First-principles data

| Formula | Space group | Case | Method | Remark | Result | measured |
|---|---|---|---|---|---|---|
| monoclinic Hf1 Ir1 P1 Zr1 | Pm | using the HfZrCoP cell parameters | TPSS | - | electronic DOS in a window of about ±0.2 eV centered on the Fermi energy 0.642 states/eV per atom | - |
| tetragonal Ag1 Li1 Se1 | P4/nmm | - | PBE0 | - | calculated min. direct gap 2.575 eV | - |
| trigonal C1 Hf2 N2 Zr1 | P-3m1 | - | GGA-PBEsol | - | lattice parameter a 3.220 angstrom; cell length c 7.884 angstrom; density 11.46 g cm⁻³; average distance from each atom to its closest neighbor 2.274 angstrom; shortest N–X distance (X in the first shell) 2.277 angstrom; distance from N to its farthest first-shell neighbor 2.283 angstrom | - |
| Mn2STe | Pm | -0.75% uniaxial strain along [100] | GGA-PBEsol | - | mean transverse normal strain 0.116 % | - |
| rhombohedral diantimony tritelluride (Sb2Te3) | R-3m | - | SevenNet-l3i5+D3(BJ) (machine-learned potential) | - | compression modulus 40 GPa | bulk modulus = 36.1 GPa (alpha, rhombohedral, powder, equation of state from earlier experiments) |
| rhombohedral Fe3 Pt1 S2 Si1 | R-3m | - | GGA-PBE | - | net magnetization 0.82 μB per atom | - |
| rhombohedral Sb1 Sc1 Se2 Te1 | R3m | - | LDA | - | formation enthalpy -0.81 eV atom⁻¹ | - |
| monoclinic Ba1 Cl1 Ge2 Hf1 | Cc | +1.2% uniaxial deformation along [100] | GGA-PBEsol | - | V/N 25.9 Å³ per atom | - |
| tetragonal Co7 Fe8 Ni1 | P4/mmm | +2% isotropic strain within the (001) plane | MEAM (force field) | - | V/N 11.8 Å³ per atom | - |
| cubic Cd1 Se4 Zn3 | P-43m | - | GGA-PBEsol | - | lattice parameter a 5.745 angstrom; density 5.468 g cm⁻³; average distance from each atom to its closest neighbor 2.471 angstrom | - |
| CaCu5-type lanthanum pentanickel | P6/mmm | -0.5% isotropic strain within the (0001) plane | GGA-PBEsol | - | lattice parameter a 4.890 angstrom; cell length c 3.933 angstrom; density 8.817 g cm⁻³; average distance from each atom to its closest neighbor 2.488 angstrom; shortest La–X distance (X in the first shell) 2.823 angstrom; distance from La to its farthest first-shell neighbor 3.137 angstrom | unstrained LaNi5 (P6/mmm): a = 5.017, c = 3.987 Å (quoted from Buschow and van Mal), density = 8.3 g/cm³ (298 K, as-cast) |
| tetragonal moly disilicide | - | - | PET-MAD-S 1.6 (machine-learned potential) | without LO-TO splitting | maximum zone-center phonon frequency (no LO-TO splitting) 422 cm⁻¹ | highest zone-centre phonon = 440 cm⁻¹ (Raman scattering) |
| orthorhombic Hf2 O8 Ti1 Zr1 | Pmm2 | pressure: 15 GPa | GGA-PBE | doubtful: the differences between the cells may be largely numerical noise or rounding | harmonic average of the effective mass of holes over crystal directions 1.238 m_e | - |
| rhombohedral C1 Hg1 K4 S1 | R3m | +2% isotropic strain within the (0001) plane | GGA-PBEsol | - | lattice strain Δd/d_0 of the (0001) planes -0.776 % | - |
| tetragonal C2 Ta1 Zr1 | P4/mmm | -1.6% isotropic strain within the (001) plane | GGA-PBEsol | - | V/N 11.4 Å³ per atom | - |
| ThNi2 | P6/mmm | - | LDA | - | lowest Γ-point phonon frequency excluding acoustic modes (imaginary reported as negative) 92.10 cm⁻¹ | - |